Calculated properties

Within PBEsol, SnGeSi4 (P3m1) is found to have a K0 of 77 GPa.
Within r2SCAN, ordered MgZn2Sb1.5As0.5 (Cm, #8) is found to have a calculated energy band gap of 0.00 eV.
GaAl2N3 (P63mc, #186) (at 12 gigapascals) was studied in HSE06, where its calculated minimum direct energy gap equals 5.016 eV. Experimentally, GaAl2N3 (alloy, P63mc) has a band gap of 4.87 eV (film, optical transmittance and reflectance).
Within MACE-MPA-0 (machine-learned potential), Sn5Ge2Si3 (Imm2) (remark: without LO-TO splitting) is found to have a top zone-centre optical mode of 353 cm-1.
CsLuS2O8 (P-3m1) was studied in r2SCAN+D3(BJ)-ATM (remark: without LO-TO splitting), where its top zone-centre optical mode equals 1293 cm-1.
Within PET-MAD-S 1.6 (machine-learned potential), FrLi3S2 (P-3m1) (-2% biaxial strain in the (10-10) plane) is found to have a cell volume per atom of 32.8 Å³ per atom.
ScTe (scandium monotelluride) (P-6m2, #187) was studied in PBEsol (remark: without LO-TO splitting), where its top zone-centre optical mode equals 223 cm-1.
Within LDA, K2AuSb (Cmcm, #63) is found to have an elastic-constant Debye temperature TD of 144.6 K.
KY2FeO6 (R-3, #148) was studied in PBEsol, where its K0 equals 68 GPa.
Within evGW0@r2SCAN, Cu2AlBSe4 (I-4, #82) is found to have a calculated energy band gap of 2.37 eV.
Within HSEsol, MoV (Pm-3m, #221) is found to have a K0 of 265 GPa.
Within HSE06, Sc3Ir2In (P4/mmm, #123) is found to have a cell volume per atom of 18.7 Å³ per atom.
LaOH (R-3m) (on the lattice of AcOH) was studied in r2SCAN+D3(BJ), where its lowest q = 0 optical phonon frequency ν_opt (minus sign if imaginary) equals 89.94 cm-1, its mean clamped-ion dielectric constant equals 4.236, its long-wavelength index of refraction (isotropic average) equals 2.058 and its linear birefringence (e-ray index minus o-ray index) equals -0.005.
SrThCl6 (R-3, #148) (shear strain of +2.25% between the [11-20] and [0001] directions) was studied in HSE06+BSE (remark: doubtful), where its binding energy of the lowest zero-momentum exciton equals 1.986 eV.
LaTi2Ga4 (I4/mmm, #139) was studied in HSE06, where its calculated energy band gap equals 0.00 eV.
GaAl2BAs4 (P3m1, #156) was studied in PBEsol, where its isotropic shear modulus μ (Hill approximation) equals 43.83 GPa, its isotropic Young's modulus in the Voigt–Reuss–Hill (VRH) scheme equals 110.9 GPa, its elastic stiffness constant C11 equals 136.0 GPa, its elastic stiffness constant C12 equals 50.57 GPa, its elastic stiffness constant C13 equals 37.65 GPa and its elastic stiffness constant C33 equals 190.4 GPa.
Zr4Ag3AuZn4 (Imm2, #44) was studied in PBEsol, where its mean density of states in a window of roughly ±0.4 eV centred on EF equals 0.532 states/eV per atom, its isotropic shear modulus μ (Hill approximation) equals 50.10 GPa, its isotropic Young's modulus in the Voigt–Reuss–Hill (VRH) scheme equals 132.3 GPa, its highest Gamma-point phonon wavenumber of the calculated cell equals 233.7 cm-1, its mixing energy relative to ZrAgZn and ZrAuZn in the P-6m2 structure equals -1.056 meV atom⁻¹ and its Poisson's ratio (Voigt–Reuss–Hill average) equals 0.321.
Ti2AlC (R-3m, #166) was studied in r2SCAN, where its bulk resistivity at room temperature equals 14.5 μΩ cm. Measurements on Ti2AlC (P63/mmc) find a resistivity of 39 μΩ cm (300 K).
Sr2ZrTiO6 (C2/m) was studied in r2SCAN+D3(BJ)-ATM, where its cell volume per atom equals 12.8 Å³ per atom.
Zn2BiSbO6 (R-3, #148) was studied in PBEsol (remark: doubtful: two programs disagree under PBEsol), where its lowest q = 0 optical phonon frequency ν_opt (minus sign if imaginary) equals 41.73 cm-1.
Within LDA, Sc3AlO (Pm-3m, #221) is found to have a mean density of states in a window of roughly ±0.4 eV centred on EF of 0.659 states/eV per atom.
Within HSE06, Cd2AlBiO6 (R3) is found to have a calculated energy band gap of 2.03 eV.
ordered Cd0.25Zn0.75Te (R3m, #160) (+4.5% uniaxial deformation along [11-20]) was studied in PBEsol, where its lowest q = 0 optical phonon frequency ν_opt (minus sign if imaginary) equals 27.28 cm-1.
Within PBEsol+D3, Zn4Se3Te (Cm) is found to have a S-wave velocity of the polycrystalline material of 1.991 km/s and an elastic-constant Debye temperature TD of 234.3 K.
Fr2AgAsCl6 (Fm-3m) (+2.4% biaxial strain in the (001) plane) was studied in PBEsol (remark: without LO-TO splitting), where its top zone-centre optical mode equals 255 cm-1.
NbWMo2Si8 (P4/mmm, #123) was studied in LDA (VWN), where its mean density of states in a window of roughly ±0.4 eV centred on EF equals 0.203 states/eV per atom.
Within PET-OMAD-S (machine-learned potential), Lu2Pd2Si (Immm) is found to have a K0 of 113 GPa.
CdHgZn2Se4 (R3m) was studied in Stillinger-Weber (force field), where its elastic stiffness constant C44 equals 20.62 GPa, its Poisson's ratio (Voigt–Reuss–Hill average) equals 0.309, its longitudinal sound speed in the polycrystalline material equals 3.885 km/s, its S-wave velocity of the polycrystalline material equals 2.042 km/s and its elastic-constant Debye temperature TD equals 232.0 K.
ordered Fe2Al0.5Ga0.5B2 (C2/m, #12) was studied in WC, where its net magnetization equals 0.52 μB per atom.
In3Ga3NPSb4 (Pmm2) was studied in LDA (remark: doubtful: it includes the strain energy of another functional's geometry), where its mixing energy relative to In6NPSb4 and Ga6NPSb4 in the Pmm2 structure equals 31.14 meV atom⁻¹.
Within r2SCAN, K3YV2O8 (P-3m1, #164) (in the unit cell of K3ScV2O8) is found to have a calculated minimum direct energy gap of 3.904 eV.
SrPtO3 (Imma) (+2% biaxial strain in the (100) plane) was studied in HSE06, where its cell volume per atom equals 12.6 Å³ per atom.